Calculations on KMgAs (space group P4/nmm) (+3% biaxial strain in the (100) plane, other dimensions held) with DFT (PBE) yield a calculated band gap of 0.84 eV. Calculations on GeSiO4 (space group #5) (uniaxially strained by +3% along [001]) with DFT (r2SCAN) yield a calculated band gap of 5.08 eV. With HSE06@PBE, we obtain for In2AlAsSb2 (space group #44) (at 4.5 gigapascals) a calculated band gap of 0.96 eV. When unstrained TaFeSb (F-43m) is measured, the band gap is 0.53 eV (room-temperature FTIR reflectance). With GW (G0W0 from PBE), we obtain for half-Heusler TaFeSb ((001) biaxial strain, ε = +0.5%) a calculated band gap of 0.55 eV. With DFT (LDA), we obtain for Sn2Mo2S7Se (space group P3m1) (+0.5% uniaxial strain along [11-20]) a calculated band gap of 0.00 eV. Calculations on NaLiNb2O6 (space group #146) with HSE06@PBE yield a calculated band gap of 5.13 eV. With PBE0@PBE, we obtain for Ag2AlGaTe4 (space group #82) a calculated band gap of 1.99 eV. With HSE06@PBE, we obtain for Ga2SeS (space group #187) (+2% strain along [1-100], no Poisson relaxation) a calculated band gap of 1.59 eV. With HSE06@PBE, we obtain for Zn2SSe (space group #156) ((0001) biaxial strain, ε = -3.6%) a calculated band gap of 2.34 eV. With r2SCAN+rVV10, we obtain for Hf2TiSe4Te2 (space group #156) (fixed Hf2ZrSe4Te2 cell) a calculated band gap of 0.00 eV. Calculations on an atomically thin sheet of cadmium chloride with hybrid DFT (HSE06) yield a calculated band gap of 5.54 eV. With DFT (PBE), we obtain for GaAlPSb (space group #25) a calculated band gap of 0.27 eV. With r2SCAN+rVV10, we obtain for Pb2BiTaO6 (space group #25) a calculated band gap of 1.56 eV. With vdW-DF-C09, we obtain for RuCo7 (space group #123) a calculated band gap of 0.00 eV. With DFT (PBEsol), we obtain for Hf3MoN2 (space group #38) (uniaxially strained by +1.2% along [001]) a calculated band gap of 0.00 eV. With DFT (r2SCAN), we obtain for SnSi5Ge6 (space group #6) (uniaxially strained by -0.8% along [100]) a calculated band gap of 0.47 eV. Calculations on GeSi11 (space group #5) with RPBE yield a calculated band gap of 0.64 eV. Experimentally, unstrained AlF3 (R-3c) has a band gap of 11.0 eV (approximate value). With PW91, we obtain for aluminum fluoride (space group #221) (uniaxially strained by +1.5% along [001]) a calculated band gap of 7.57 eV. Calculations on TaNb5Mo6Al4 (space group C2) (+1.2% biaxial strain in the (001) plane) with DFT (PBE) yield a calculated band gap of 0.00 eV. With hybrid DFT (HSE06), we obtain for an atomically thin sheet of Fe2AsI (ε_yy = +1%, other strain components zero, y in-plane and ⊥ shortest lattice vector) a calculated band gap of 0.00 eV. With HSE06@PBE, we obtain for CdHgZnTe3 (space group #8) a calculated band gap of 1.00 eV. Calculations on HfSnO4 (space group #14) with DFT (PBE) yield a calculated band gap of 2.68 eV. With DFT (PBE), we obtain for CuScZr2 (space group Pmm2) (at 6 GPa) a calculated band gap of 0.00 eV. Calculations on WMo3S3Se5 (space group #156) ((0001) biaxial strain, ε = -2.4%) with PBE+D3(BJ) yield a calculated band gap of 0.28 eV.